compound  space group  measured  method  remark  result
Mg2Pd5Ag  Pbam  -  r²SCAN  -  average Bader volume per Mg atom 5.5 Å3; average Bader volume per Pd atom 19.1 Å3; average Bader volume per Ag atom 17.8 Å3
Co1 Sb2 Tb5  Pnma  -  r2SCAN+rVV10  -  atomic volume 26.1 Å3/atom
La2 Ni2 O5  P4₂/m  -  r2SCAN+U  -  energy above the convex hull 148 meV atom⁻¹; theoretical density 6.66 g/cc
Ag1 Al1 S4 Sn1  Imma  -  r2SCAN shifted to the HSE06 gap  -  calculated absorption onset relative to the band gap 0.09 eV; direct-transition absorption onset at α = 10 × 10⁴ cm⁻¹ 3.57 eV; direct optical absorption coefficient α at λ = 589 nm 3.8 per μm; ideal solar cell efficiency for a 0.5 μm thick absorber with direct absorption only 28.9 %
ordered CsSn₀.₅Ge₀.₅Br₃  Fm3̄m  CsSn0.5Ge0.5Br3 (alloy, Pm-3m): band gap = 1.9 eV (diffuse reflectance)  r2SCAN+rVV10  -  calculated energy gap 0.49 eV
Ag1 Hf2 Pt9  P4/mmm  -  r²SCAN  -  average net Bader charge per Hf atom 2.00 e; average net Bader charge per Pt atom -0.48 e; average net Bader charge per Ag atom 0.29 e
Pd8CuSi2  C2/m  -  r²SCAN  -  elastic stiffness C46 -2.4 GPa
Mg1 Mn2 Pd3  P2/m  -  r²SCAN  -  average net Bader charge per Mg atom 1.58 e; average net Bader charge per Mn atom 0.77 e; average net Bader charge per Pd atom -1.04 e
Fe4Ni7Rh  P-1  -  r²SCAN  -  net spin moment 1.47 μ_B/atom
Mn3 Ru1 Sc2  C2/m  -  r²SCAN  -  ρλ along the worst axis 21.0 ×10⁻¹⁶ Ω m²; current spin polarisation P 19 %
C14H12N4PbS2  Pc  -  r2SCAN+rVV10  -  number of 6s electrons per lead atom in filled states 1.9; band center ε_6s − E_VBM of occupied Pb states -5.83 eV; number of 6p electrons per lead atom in filled states 1.2; band center ε_6p − E_VBM of occupied Pb states -3.32 eV; number of 2p electrons per carbon atom in filled states 2.7; band center ε_2p − E_VBM of occupied C states -4.87 eV
BaAg3  R-3m  -  r²SCAN  -  CIELAB lightness L* 81; color coordinate a* 2; color parameter b* 3; C*_ab 4
Fe11 In1 O16  Cmcm  -  r2SCAN+U  -  net spin moment 0.75 μ_B/atom
Sb3 Sc2 Zr1  I4/mmm  -  r2SCAN+rVV10  -  ω_p 3.76 eV; root-mean-square Fermi velocity 6.20 ×10⁵ m/s; figure of merit ρ_0λ 22.4 ×10⁻¹⁶ Ω m²; plasma frequency along the direction where it is lowest 3.67 eV; maximum plasma energy ħω_p 3.92 eV; ρ_0λ along the best axis 21.9 ×10⁻¹⁶ Ω m²
As2 Ba1 O1 Sc2  P4/mmm  -  r²SCAN  metallic, and in good metals electrons carry most of the heat  bulk/shear modulus ratio 1.53; longitudinal elastic wave velocity (v_l) 5.01 km/s; transverse speed of sound 2.96 km/s; mean sound speed 3.28 km/s; θ_D 348 K; minimum lattice thermal conductivity 0.77 W/(m K)
Cr1 O8 P2 Ti1  P1  -  HSE06  -  calculated energy gap 1.63 eV
Ca1 Cu1 O7 V2  P2/c  -  r²SCAN  -  bulk modulus 81 GPa
C₄H₄BrCu₃N₆  P1̄  -  r²SCAN  -  band gap E_g neglecting spin-orbit coupling (r2SCAN) 2.29 eV
Ba1 Cd1 F7 Ga1  C2/c  -  r²SCAN  -  electron effective mass m* 0.57 m_0
Eu1 O6 Ru1 Te1  P3̄1c  -  r²SCAN  -  Eu magnetic moment 6.34 μ_B; Ru magnetic moment -0.90 μ_B
Mn1 O8 Ti3  P6₃mc  -  r2SCAN+U  -  net spin moment 0.25 μ_B/atom
ordered Sc₃AsSe₁.₅S₀.₅  C2/m  -  r²SCAN  -  imaginary part of the dielectric constant due to interband transitions at 3 eV 6.3; imaginary part of the dielectric constant due to interband transitions at 5 eV 8.9
O24 Sc7 V9  P1  -  r2SCAN+U  -  electron effective mass m_e* at 6° to [101] 15 m_0; electron effective mass at 20° from the normal to the ac plane 27 m_0
Cu1 La1 Pd4 Sb2  R3̄m  -  r²SCAN  -  number of 5d electrons per lanthanum atom in filled states 2.0; La 5d-band center vs. E_F (occupied states) -2.20 eV; number of 4f electrons per lanthanum atom in filled states 0.2; La 4f-band center vs. E_F (occupied states) -1.79 eV; number of 4d electrons per palladium atom in filled states 9.4; Pd 4d-band center vs. E_F (occupied states) -3.20 eV